Computed values

r2SCAN meta-GGA run on AgNi (space group P4/mmm), -1.2% uniaxial strain along [001] finished: net spin moment = 0.20 μB/atom
MACE-MPA-0 (machine-learned potential) run on InAlPSb (space group P3m1) finished: minimum optical phonon frequency ω_min at the Γ point (imaginary modes negative) = 66.56 cm^-1
DFT (PBE) run on HfTi2N3 (space group P21/m) finished: aggregate compressional wave velocity V_P = 7.557 km/s, polycrystalline transverse sound velocity = 4.447 km/s, Θ_D (elastic) = 672.5 K
DFT (PBEsol) run on InGaAlSb3 (space group P3m1) finished: a-axis lattice constant = 4.429 angstrom, c = 10.88 angstrom, ρ_calc = 5.182 g/cm³, mean NN distance = 2.684 angstrom
r2SCAN meta-GGA run on TaMo (space group R-3m), +1.5% biaxial strain in the (0001) plane finished: strain perpendicular to the (0001) plane = -1.445 %
PBE+D3(BJ) run on diantimony trisulfide (space group C2/m), -1.5% biaxial strain in the (001) plane finished: V/N = 23.6 A^3/atom [experimental value: unstrained Sb2S3 (Pnma): volume = 24.37 Å³/atom (diffraction)]
DFT (PBEsol) run on Al2CTe (space group R3m), +4.5% shear strain between [1-100] and [0001] (remark: without LO-TO splitting) finished: highest Γ-point phonon frequency = 684 cm^-1
DFT (PBEsol) run on CoCu2In (space group P4mm) finished: net spin moment = 0.14 μB/atom
PET-MAD-S 1.6 (machine-learned potential) run on KNbO3 (space group P4mm) finished: V/N = 13.1 A^3/atom [experimental value: volume = 12.98 Å³/atom (diffraction)]
DFT (PBE) run on Ge2Sn3O10 (space group Cmmm) finished: V/N = 11.4 A^3/atom
PET-OMat-S (machine-learned potential) run on In2BiSbS4 (space group C2/m) finished: V/N = 26.2 A^3/atom
DFT (PBE) run on YNbCoZn (space group Amm2) finished: V/N = 18.2 A^3/atom
DFT (PBE) run on Li2AgAuPd2O4 (space group Pmm2) (remark: doubtful: the gap is so narrow that the bands may be inverted) finished: CBM effective mass = 0.77 m₀
r2SCAN meta-GGA run on TaPdGe (space group P4/nmm), on the lattice of VPdGe finished: mean NN distance = 2.487 angstrom, mean distance between the tantalum site and the 12 closest atoms = 2.721 angstrom
RPBE run on Li2MnF6 (space group P42/mnm) (remark: doubtful) finished: CBM effective mass = 3.50 m₀
DFT (PBE) run on GaAlSb2 (space group P3m1) finished: bulk modulus B = 47 GPa
DFT (PBE) run on MgAu2Al (space group P63/mmc), -2% uniaxial strain along [0001] (remark: doubtful: the k-mesh, or the interpolation on it, may be too coarse) finished: density of states within about 0.2 eV of the Fermi energy = 0.220 states/eV per atom
GW (G₀W₀@LDA) run on CaH2O2 (space group P-3m1), -0.75% biaxial strain in the (0001) plane finished: calculated bandgap energy = 7.02 eV
rev-vdW-DF2 run on Ge2SSe (space group P21/m) finished: calculated smallest valence-to-conduction band gap at the same k-point = 1.109 eV [experimental value: Ge2SSe (alloy, Pnma): smallest direct gap = 1.38 eV (polarised absorption and photoreflectance)]
SevenNet-l3i5+D3(BJ) (machine-learned potential) run on Zn2HfSiO6 (space group R3) finished: V/N = 10.1 A^3/atom
MACE-MPA-0+D3(BJ) (machine-learned potential) run on H2SeO4 (space group P212121), +0.5% uniaxial strain along [010] finished: V/N = 12.2 A^3/atom [experimental value: unstrained H2SeO4 (P212121): volume = 11.54 Å³/atom (diffraction)]
DFT (PBEsol) run on LiAg3O2 (space group Pn-3m) finished: density of states within about 0.4 eV of the Fermi energy = 0.535 states/eV per atom
DFT (PBE) run on stannous selenide, two-dimensional crystal, +1% biaxial strain in its plane (remark: doubtful) finished: longest Se–neighbour distance in the first coordination sphere = 3.324 angstrom
DFT (PBEsol) run on HfZr2TiO8 (space group C222), +2% biaxial strain in the (001) plane (remark: doubtful) finished: hole effective mass (harmonic mean over directions) = 3.417 m₀